Computed values

In3Cu2Co2Sb3 in P3m1, (11-20) surface, 4.1 Å film
functional: BEEF-vdW
remark: doubtful: it includes the strain energy of another functional's geometry
surface energy: 0.59 J/m2

Hf2WSi2 in P4/mbm
functional: SevenNet-l3i5 (machine-learned potential)
bulk modulus: 169 GPa

(010)-oriented Y3GaSe2 surface in Immm, 11.5 Å film
functional: HSEsol
calculated band gap: 0.00 eV

LiGaO2 (lithium metagallate) in I-42d, (110) slab, 7.9 Å film
functional: DFT-r2SCAN
ionization potential: 6.52 eV

MgLaRhGe2 in I-4m2, Ba_La defect, 1 in 5
functional: optB88-vdW
remark: doubtful: it includes the strain energy of another functional's geometry
substitution energy: 1.05 eV

MgIrCoAl in F-43m, (110) surface, 16.8 Å film
functional: DFT-HSE06
remark: doubtful
work function: 4.21 eV

Ru6Al5P in Immm
functional: DFT-PBEsol
density of states within about 0.4 eV of the Fermi level: 0.576 states/eV per atom
shear modulus (Hill average): 118.2 GPa
Young's modulus (Hill average): 302.8 GPa
Poisson's ratio (Hill average): 0.281
longitudinal speed of sound in a polycrystal: 6.845 km/s
transverse speed of sound in a polycrystal: 3.777 km/s

(010)-oriented SrScCuTe3 surface in P21/m, 10.5 Å film
functional: MS1
calculated smallest direct gap: 0.856 eV

CaO3, (010) film, about 9 Å thick, with Se for the outermost O
functional: DFT-PBEsol
ionization potential: 5.91 eV

wurtzite magnesium telluride, Cr_Mg defect, 1 in 18
functional: DD-PBE0
calculated widest gap near the Fermi level: 1.912 eV
calculated gap between filled and empty levels: 1.912 eV
net spin moment of the cell: 4 μB
largest spin moment on one atom: 3.713 μB
measured: undoped MgTe (β, wurtzite, P63mc): band gap 3.49 eV (direct)

MgHf4N5, (001)-cut slab, about 9 Å thick ({100} on the underlying cubic axes)
functional: TASK
density of states within about 0.2 eV of the Fermi level: 0.130 states/eV per atom

Hf3Nb4C2N5 in P1, O_N defect (site 3 of 5), 1 in 10
functional: DFT (LDA)
remark: doubtful: the cells may differ in a second way, such as a distortion that only some of them made, so their differences needn't come from the stated change
density of states within about 0.4 eV of the Fermi level: 0.300 states/eV per atom

Ca2Rh3As in R-3m
functional: DFT-PBEsol
density of states within about 0.4 eV of the Fermi level: 0.552 states/eV per atom

Ca2NiTe4O10Cl2 in P-1, Bi substituting for Te (4-fold site), 1 in 8
functional: r²SCAN+rVV10
net spin moment of the cell: 3 μB
largest spin moment on one atom: 1.621 μB

Zr2PdNi2, (100)-cut slab, about 10 Å thick (on the ordered crystal's own axes)
functional: DFT-r2SCAN
density of states within about 0.2 eV of the Fermi level: 0.681 states/eV per atom

(110)-oriented RuRh4Al5 surface in P4/mmm, 4.2 Å film
functional: DFT-HSE06
calculated band gap: 0.00 eV

La4CoTe2 in I4/mmm, (100) surface, 4.8 Å film
functional: r²SCAN+rVV10
density of states within about 0.2 eV of the Fermi level: 1.146 states/eV per atom

LaCoPO, (100) film, about 10 Å thick, with Y for the outermost La
functional: DFT-HSE06
work function: 4.30 eV

Y10Sn3As3 in P-62m, neutral V_Sn defect, 32-atom cell, from the pure elements
functional: DFT-r2SCAN
formation energy: 3.54 eV

MoPtPd in Imm2
functional: DFT-r2SCAN
formation energy: -0.26 eV/atom

(11-20)-oriented Y2Ni2Te surface in P-6m2, 4.0 Å film
functional: DFT-r2SCAN
surface energy: 1.15 J/m2

Y3Ag2Al in P4/mmm, (110) surface, 5.0 Å film
functional: DFT-r2SCAN
surface energy: 1.14 J/m2

MnFeGa12 in Amm2, neutral V_Ga defect (next to 2 Fe and 9 Ga), 28-atom cell
functional: DFT-HSE06
density of states within about 0.4 eV of the Fermi level: 0.239 states/eV per atom

La10ZnAgPb6 in P-31m
functional: DFT-r2SCAN
volume: 32.6 Å³/atom

In5Ga2As3Sb4 in Cm, neutral Ga vacancy (next to 3 As and 1 Sb), 42-atom cell, from the pure elements
functional: r²SCAN+D3(BJ)-ATM
remark: doubtful
formation energy: 2.23 eV

Hf3ZrS7Te in P3m1
functional: r²SCAN+D3(BJ)
lattice constant a: 3.669 Å
lattice constant c: 24.07 Å

Nb2Fe in I4/mmm, neutral Fe_Nb defect, 27-atom cell
functional: DFT-PBEsol
mean outward shift of the defect site's first shell of neighbours: -0.038 Å
largest shift of a host atom: 0.115 Å

Si2N2O in Cmc21
functional: HSE06+BSE
reflectance at 589 nm: 9.134 %
refractive index at 589 nm: 1.866
measured: refractive index 1.855 (at 589 nm, middle principal value)

LaFeSi2 in Cmcm
functional: DFT-HSE06
density of states within about 0.2 eV of the Fermi level: 0.348 states/eV per atom

VWIr2 in P4/mmm
functional: DFT-PBEsol
density of states within about 0.4 eV of the Fermi level: 0.798 states/eV per atom

Ti3Mo2Pt in P4/mmm
functional: PET-OMat-S (machine-learned potential)
formation energy: -0.41 eV/atom

(100)-oriented Mg3Ru surface in I4/mmm, 10.2 Å film
functional: DFT-PBEsol
remark: doubtful: the cell's symmetry or starting geometry may have kept it from a lower structure
surface energy: 1.15 J/m2